Computed values

r²SCAN run on NiGa₇(BF₄)₈ in #1 finished: average volume per atom = 14.7 Å³/atom
r²SCAN run on orthorhombic Ru₂Ge₃ finished: total magnetic moment per atom = 0.00 Bohr magnetons per atom
DD-r²SCANH with spin-orbit coupling run on SnSeS in #14 finished: computed bandgap = 2.80 eV [measured: SnSeS (alloy, P-3m1): band gap = 1.59 eV (nanostructure, diffuse reflectance)]
RPBE run on (110) Pd₂B surface in #58 (remark: on (110), O next to B, H to Pd) finished: E_a(H₂O(g) dissociative adsorption, RPBE) = 0.81 eV, RPBE energy barrier for H₂O dissociation from the molecularly adsorbed state = 1.07 eV, RPBE energy of the H₂O dissociation transition state relative to the gas-phase molecule and clean surface = 0.814 eV, dissociative chemisorption energy of H₂O with fragments on neighbouring sites at the RPBE level = -0.56 eV
r²SCAN run on CaHo2ZrN4 in Fmm2, neutral N vacancy (remark: 4f moments left out) finished: change in total supercell magnetisation on introducing a vacancy = 0.00 μB
HSE06 run on pre-perovskite PbTiO₃ in #87 finished: computed bandgap = 3.61 eV
r²SCAN+rVV10 run on AgInTe2 in I-42d, no spin finished: average volume per atom = 33.4 Å³/atom [measured: AgInTe2 (I-42d): volume = 33.02 Å³/atom (diffraction)]
LDA run on ZrOs in Pm-3m finished: total magnetic moment per atom = 0.00 Bohr magnetons per atom
r²SCAN+U run on Li₁₆Mn₇VTe₈O₄₈ in #146 finished: shear elastic modulus = 114 GPa, Young's modulus of elasticity = 276 GPa
r²SCAN run on Ca₃Ag₂Ga₉ in #59 finished: shear elastic modulus = 40 GPa, Young's modulus of elasticity = 99 GPa
PBEsol run on antiperovskite Ni₃InN finished: bulk modulus = 210 GPa
r²SCAN run on ZnAlSbTe in #31 finished: density ρ = 4.89 g/cm³, formation energy with respect to competing phases = 9 meV/atom, crystal binding energy relative to isolated atoms = 2.88 eV/atom
r²SCAN+rVV10 run on olivine-type Ca₂SiS₄ finished: bulk modulus = 48 GPa
r²SCAN run on (311̄) Sr₂YAg₅S₆ surface in #12 finished: surface energy γ = 0.47 J/m²
r²SCAN+rVV10 run on (122̄) Pd₄Ag₇Au surface in #1 finished: surface energy γ = 1.40 J/m²
r²SCAN run on Y16Zr15TiO56 in R-3m finished: density ρ = 5.40 g/cm³, formation energy with respect to competing phases = 53 meV/atom, crystal binding energy relative to isolated atoms = 7.34 eV/atom
r²SCAN run on BiCuPtS3 in P212121 finished: density ρ = 7.72 g/cm³, formation energy with respect to competing phases = -44 meV/atom, crystal binding energy relative to isolated atoms = 3.90 eV/atom
r²SCAN+rVV10 run on Ga₂AlAs₃ in #119 finished: density ρ = 4.80 g/cm³, formation energy with respect to competing phases = 3 meV/atom, crystal binding energy relative to isolated atoms = 3.66 eV/atom
r²SCANh run on Ag7Cd4ZnSi4S16 in P1 finished: total magnetic moment per atom = 0.00 Bohr magnetons per atom
the study of adsorption in HSE06 (starting from r²SCAN's structures) run on (113̄) CaAu₂Al₃ surface in #12 finished: E_ads(O) from HSE06 = -2.09 eV
RPA, on RPBE's structures run on (114) SrNi₂Sb₂ surface in #139, sites: 1 finished: hydrogen adsorption energy in the random phase approximation = -0.05 eV, sulfur adsorption energy in the random phase approximation = -1.69 eV, E_ads(H) − E_ads(S) (RPA) = 1.64 eV
r²SCAN+rVV10 run on CuAl2-type Ta2Ni in I4/mcm finished: total magnetic moment per atom = 0.00 Bohr magnetons per atom
r²SCAN+rVV10 run on Na₁₅Ba₁₂WAs₁₆ in #1 finished: E_f = -0.92 eV/atom
r²SCAN run on Ag₄TeO₅ in #15 finished: shear elastic modulus = 13 GPa, Young's modulus of elasticity = 36 GPa
r²SCAN run on SrCdO₂ in #62 finished: average volume per atom = 15.1 Å³/atom
HSE06 run on Cd₃Ga₂Te₆ in #5 finished: computed bandgap = 1.50 eV
r²SCAN run on (001) Ga₁₆Te₈Se₃₁S surface in #8 finished: surface energy γ = 0.23 J/m²
r²SCAN+rVV10 run on Ba₄PtO₆ in #167 finished: average volume per atom = 17.2 Å³/atom [measured: volume = 17.26 Å³/atom (diffraction)]
G0W0@r²SCAN run on Sr2WO5 in Pnma finished: computed G₀W₀ quasiparticle band gap = 4.92 eV [measured: Sr2WO5 (Pna21): band gap = 4.0 eV (powder, UV-vis diffuse reflectance)]
r²SCAN run on La4MgSi3O13 in P63 finished: computed bandgap = 5.23 eV
HSE06 run on Rb2TiTeO6 in R3 finished: total magnetic moment per atom = 0.00 Bohr magnetons per atom
r²SCAN run on Hf₂AgN in #194, neutral N vacancy (V_N) finished: change in total supercell magnetisation on introducing a vacancy = 0.00 μB